DFT results

r²SCAN gives BaBe₄O₅ (Fmm2, orthorhombic) a volume of 11 Å³ per atom.
r²SCAN+rVV10 gives PtIBr (P1̄, triclinic) an energy of formation of -0.2 eV per atom.
r²SCAN predicts that La₂HgCd₂As₄ (P3m1, trigonal) has a volume of 27 Å³ per atom.
DD-r²SCANH with spin-orbit coupling predicts that 3R-CuAlO₂ has an excess of the least direct gap over the band gap by DD-r2SCANH of 0.49 eV.
GGA-PBE gives ZrBr (P-6m2) a volume of 28 Å³ per atom. In the lab, ZrBr (R-3m) shows a volume of 24.86 Å³/atom (diffraction).
r²SCAN+U predicts that Fe₂CrO₄ (P4̄m2, tetragonal) has an energy of formation of -1.9 eV per atom.
r²SCAN+rVV10 predicts that SCl2 (P21) has an energy of formation of -0.2 eV per atom.
GGA-PBE predicts that antifluorite Ca₂Sn has a net moment of 0.0 μB per atom.
r²SCAN+U gives Sr₄Fe₂Ga₂O₁₁ (Cmmm, orthorhombic) a net moment of 0.0 μB per atom.
r²SCAN predicts that GdIr (Fm3̄m, cubic) has a net moment of 3.5 μB per atom.
HSE gives TeO₂ (P4₂/mbc, tetragonal) a volume of 17 Å³ per atom. Experiment gives TeO2 (P41212) a volume of 14.66 Å³/atom (diffraction).
r²SCAN gives TaNb4Si3 (I4/mcm) an energy of formation of -0.7 eV per atom.
GGA-PBE predicts that Gd₃Si₅B (P6̄2m, hexagonal) has a net moment of 0.0 μB per atom.
r²SCAN+rVV10 gives Cs₂NiFe(CN)₆ (Fm3̄m, cubic) a net moment of 0.1 μB per atom.
r²SCAN gives Rb₈Rh₂O₉ (P1̄, triclinic) an energy of formation of -1.2 eV per atom.
r²SCAN+rVV10 predicts that WTeSe (Pm, monoclinic) has a density of 9.22 g/cm³, an energy above competing phases of 32 meV/atom and a cohesive energy of 4.84 eV/atom.
r²SCAN predicts that FrBa₂NpO₆ (P2₁, monoclinic) (NM calculation) has a theoretical band gap of 1.4 eV.
r²SCAN+U predicts that AgNbF₆ (R3̄, rhombohedral) has a density of 4.06 g/cm³.
HSE predicts that Li₂HfTeO₆ (R3, rhombohedral) has a volume of 11 Å³ per atom.
r²SCAN+U gives MnSiF₆ (P312, trigonal) a volume of 11 Å³ per atom.
r²SCAN gives TlYI₄ (P2₁/c, monoclinic) a density of 4.86 g/cm³, an energy above competing phases of 14 meV/atom and a cohesive energy of 3.21 eV/atom.
HSE gives KInSn2S6 (C2/m) a theoretical least direct gap of 2.71 eV.
r²SCAN+U gives Na₆MnCl₈ (Fm3̄m, cubic) an energy of formation of -2.0 eV per atom.
HSE gives ilmenite-type LiAsO3 (R-3) a theoretical least direct gap of 6.06 eV.
r²SCAN predicts that Cu4Rh5O10 (C2/m) has a volume of 12 Å³ per atom.
r²SCAN predicts that ThTi₂N₄ (Pnma, orthorhombic) has a theoretical band gap of 1.3 eV.
r²SCAN+U gives KFeI4 (P4/nbm) a theoretical band gap of 1.2 eV.
r²SCAN predicts that TiP₂ (P6̄2m, hexagonal) has an energy of formation of -0.5 eV per atom.
r²SCAN+U gives Co₂UO₆ (P3̄1m, trigonal) a bulk modulus of 241 GPa.
r²SCAN+U predicts that CoMnFeRuO₆ (R3, rhombohedral) has an energy of formation of -1.5 eV per atom.
r²SCAN predicts that Li₂Be₅H₁₂ (P4̄, tetragonal) has an energy of formation of -0.1 eV per atom.
GGA-PBE predicts that PbO (Pbcm, orthorhombic) has an energy of formation of -1.1 eV per atom. Experimentally, it has a formation enthalpy of -217.3 kJ/mol (massicot, 298 K).